First-principles data

Ga3AlAs4 (space group P3m1) by PET-OMat-S (machine-learned potential) -> volume 23.7 Å³ per atom
CoCu2Al2 (space group Imm2) by MACE-MPA-0 (machine-learned potential) -> volume 12.7 Å³ per atom
hafnium tetrachloride (space group P2/c), uniaxial strain ∥ [100]: -1% by PET-MAD-S 1.6+D3(BJ) (machine-learned potential) -> volume 27.1 Å³ per atom; vs observed: unstrained HfCl4 (P2/c): volume 27.35 Å³/atom (diffraction)
Mg5HgSe2Te4 (space group P3m1) by PET-MAD-S 1.6 (machine-learned potential) -> volume 31.5 Å³ per atom
24R-silicon carbide, -1.2% (0001) biaxial strain by MEAM (force field) -> volume 10.2 Å³ per atom; vs observed: unstrained SiC (24-layer polytype, R3m): volume 10.37 Å³/atom (diffraction)
ScInN2 (space group R-3m) by SevenNet-l3i5+D3(BJ) (machine-learned potential) -> volume 12.0 Å³ per atom
La2TiRuO6 (space group P4/mmm) by PBEsol -> volume 12.0 Å³ per atom
CoAgAl2 (space group P4/mmm) by LDA -> volume 13.2 Å³ per atom
BaSrHfPbO6 (space group Pmm2) by MACE-MPA-0 (machine-learned potential) -> volume 15.3 Å³ per atom
LaSi6 (space group Cmcm) by LDA -> volume 18.0 Å³ per atom
Al2PbSnO6 (space group Pmm2) by SevenNet-l3i5 (machine-learned potential) -> volume 18.1 Å³ per atom
VPtTe4 (space group P2/m), -3% (001) biaxial strain by PBE+D3(BJ) -> volume 24.0 Å³ per atom
ZrTiSi2 (space group Pmn21), -1.5% (001) biaxial strain by PBE -> volume 16.0 Å³ per atom
KRbMn2F6 (space group Fm-3m), +0.75% (001) biaxial strain by PBE -> volume 15.8 Å³ per atom
AgCu4 (space group C2/m), +1% (100) biaxial strain by r²SCAN -> volume 12.8 Å³ per atom
L12 ScIr3 (space group Pm-3m) by vdW-DF-C09 -> volume 14.8 Å³ per atom
CaPtF6 (space group R-3) by PBE -> volume 16.3 Å³ per atom; vs observed: volume 14.64 Å³/atom (diffraction)
Ga2SeS (space group R3m) by PBE+D3(BJ) -> volume 23.1 Å³ per atom
NiAs-type nickel(II) telluride by vdW-DF-cx -> volume 18.0 Å³ per atom; vs observed: volume 18.15 Å³/atom (diffraction)
Co2Ni2SiGe (space group P-6m2), at 8 GPa by PET-OMat-S (machine-learned potential) -> volume 10.9 Å³ per atom
NiO (space group P4/nmm) by rev-vdW-DF2 -> volume 10.4 Å³ per atom; vs observed: NiO (Fm-3m): volume 9.11 Å³/atom (diffraction)
SnGeSi (space group Imm2), +0.8% (100) biaxial strain by PBE -> volume 26.8 Å³ per atom
NbSSe (space group P-3m1) by GFN1-xTB (tight binding) (remark: doubtful: it relaxed to a cell whose proportions differ from the given one's by over 8%) -> volume 16.6 Å³ per atom
barium zirconium sulfide (space group P63/mmc) by PBEsol -> volume 24.4 Å³ per atom